With r2SCAN meta-GGA, we obtain for Rh4IrPt7 (P-3m1) a density of states at the Fermi energy of 1.65 per eV per atom. Calculations on BaHgSn (P63/mmc) with r2SCAN meta-GGA yield a N(EF) including spin-orbit coupling of 0.08 per eV per atom. With r2SCAN meta-GGA, we obtain for Ag3TaF8 (No. 15) a ⟨q_Bader⟩(Ag) of 0.82 e, a ⟨q_Bader⟩(Ta) of 3.28 e and a ⟨q_Bader⟩(F) of -0.72 e. Calculations on La7C2Bi3 (No. 65) with r2SCAN+rVV10 yield a formation energy from the elements of -0.75 eV per atom. Calculations on CsRbPo4 (P4/mmm) with r2SCAN+rVV10 yield a cesium electric field gradient (Vzz) of -9.31 ×10²¹ V/m², a ηQ(Cs) of 0.00, a Cs NQCC (absolute value) of 0.772 MHz, a highest Cs NQR frequency of 0.165 MHz, a rubidium electric field gradient (Vzz) of -3.60 ×10²¹ V/m² and a ηQ(Rb) of 0.00. With r2SCAN meta-GGA, we obtain for SrCu5In2 (Immm) an unscreened intraband plasma energy of 5.70 eV, a minimum unscreened plasma energy over polarizations of 5.33 eV, a first (lowest) plasmon energy of 11.13 eV, a localized surface plasmon resonance quality factor −ε1/ε2 at 633 nm of 1.6, a fraction of incident sunlight absorbed by an opaque specimen of 25 % and a daylight transmission at 10 nm thickness of 39 %. With r2SCAN meta-GGA, we obtain for In4Ga5Sn2 (No. 10) a resistivity–mean free path product along the worst axis of 12.6 ×10⁻¹⁶ Ω m². With r2SCAN+rVV10, we obtain for Cs2EuSnCl6 (Fm-3m) an average Bader volume per Cs atom of 42.7 Å³, an average Bader volume per Eu atom of 19.3 Å³, an average Bader volume per Sn atom of 21.0 Å³ and an average Bader volume per Cl atom of 36.1 Å³. With r2SCAN meta-GGA, we obtain for ScAg2In4 (No. 123) an imaginary part of the interband dielectric function at 0.5 eV of 32, an imaginary part of the interband dielectric function at 0.75 eV of 27, an imaginary part of the interband dielectric function at 1 eV of 35, an imaginary part of the interband dielectric function at 1.25 eV of 32, an imaginary part of the interband dielectric function at 1.5 eV of 32 and an imaginary part of the interband dielectric function at 2 eV of 24. Calculations on Ni3VTe4 (P-43m) with r2SCAN meta-GGA yield a ⟨q_Bader⟩(Ni) of 0.03 e, a ⟨q_Bader⟩(V) of 1.13 e and a ⟨q_Bader⟩(Te) of -0.30 e. With r2SCAN meta-GGA, we obtain for LaMoBO6 (No. 4) an average volume per atom of 12.9 Å3/atom. As measured, it has a volume of 12.79 Å³/atom (293 K, diffraction). Calculations on PbMgHgF6 (No. 163) with r2SCAN meta-GGA yield an average Bader volume per Pb atom of 22.5 Å³, an average Bader volume per Mg atom of 4.5 Å³, an average Bader volume per Hg atom of 19.1 Å³ and an average Bader volume per F atom of 15.8 Å³.